DFT results

With optB88-vdW, we obtain for SnSSe (P-3m1) a V/N of 25 Å^3/atom.
Calculations on VTiHf2O8 (C2/m) with GGA-PBEsol yield a shortest O nearest-neighbour distance of 1.904 Å and a longest O–X distance (X = first-shell neighbor) of 2.076 Å.
With LAK, we obtain for Al5CuCo (Cm) (+2.4% uniaxial deformation along [010], cell otherwise fixed) a density of states within about 0.2 eV of the Fermi energy of 0.321 states/eV per atom.
Calculations on CuSnO2 (Pm) with PBE+D3(BJ) yield a calculated E_gap of 0.0 eV.
With HSE06@PBE, we obtain for Al8As7Sb (Pm) (+1% biaxial strain in the (001) plane) a calculated minimum direct band gap of 1.903 eV.
Calculations on LiSbS2 (Pmmm) (2 GPa) with DFT-LDA yield a density of states within about 0.2 eV of the Fermi energy of 0.445 states/eV per atom and a Fermi velocity averaged over the Fermi surface of 4.894 10⁵ m/s.
Calculations on CoRu5 (P-3m1) ((0001) biaxial strain, ε = -1.5%) with GGA-PBE yield a density of states within about 0.4 eV of the Fermi energy of 0.967 states/eV per atom, a spin polarisation in the vicinity of the Fermi level of -4.06 %, a largest single-site spin moment (m_max) of 1.188 μ_B, an energy relative to the unstrained structure of 12.94 meV/atom and a ⟨σ∥⟩ (tension positive) of -10.32 GPa.
With GGA-PBE, we obtain for SnCSi2O8 (P3m1) a calculated minimum direct band gap of 2.697 eV.
Calculations on Zn5Ga (P-6m2) (-1.5% uniaxial strain along [1-100]) with WC yield a uniaxial stress (tension positive) of -1.998 GPa.
Calculations on cubic TiCaO3 with HSE yield a calculated E_gap of 3.3 eV. When TiCaO3 (Pnma) is measured, the band gap is 3.24 eV (powder, diffuse reflectance).
Calculations on AlScYN3 (Imm2) with SevenNet-l3i5 (machine-learned potential) yield a V/N of 12 Å^3/atom.
With r²SCAN, we obtain for damiaoite (In2Pt) a V/N of 22 Å^3/atom. As measured, In2Pt (Fm-3m) has a volume of 21.37 Å³/atom (diffraction).
With r²SCAN, we obtain for α-Ti (P63/mmc) (at 8 GPa) a V/N of 16 Å^3/atom. Experiment gives Ti (P63/mmc) at ambient pressure a volume of 17.66 Å³/atom (diffraction).
Calculations on Fe3OsEu2 (P6_3/mmc) with PBE+U yield a V/N of 18 Å^3/atom.
Calculations on Na (Im-3m) with rev-vdW-DF2 yield a density of states within about 0.2 eV of the Fermi energy of 0.448 states/eV per atom and a Fermi velocity averaged over the Fermi surface of 10.96 10⁵ m/s.
With GGA-PBE, we obtain for TiCaSrO4 (I4mm) a hole effective mass mh* harmonically averaged over directions of 1.484 m_0.